LaHg3 (P63/mmc) by DFT-r2SCAN → volume 25.9 Å³/atom
copper gold silicide Cu₃Au₂Si (No. 8) by DFT-r2SCAN → volume 14.1 Å³/atom
Rh₂Te₂IBr (No. 8) by r2SCAN+rVV10 → volume 26.6 Å³/atom
Rh₂NiGa intermetallic (No. 123) by DFT-r2SCAN → volume 13.0 Å³/atom
RuZn₃ intermetallic (No. 221) by DFT-r2SCAN → volume 13.3 Å³/atom; vs measured: RuZn3 (I4/mmm): volume = 13.80 Å³/atom (293 K, diffraction)
Bi2ZnCrO6 (Cm) by r2SCAN+U → volume 12.8 Å³/atom
Ti2Mo13 (P-1) by DFT-r2SCAN → volume 15.6 Å³/atom
Sc₄MgRhCu₂ intermetallic (No. 166) by DFT-r2SCAN → volume 18.2 Å³/atom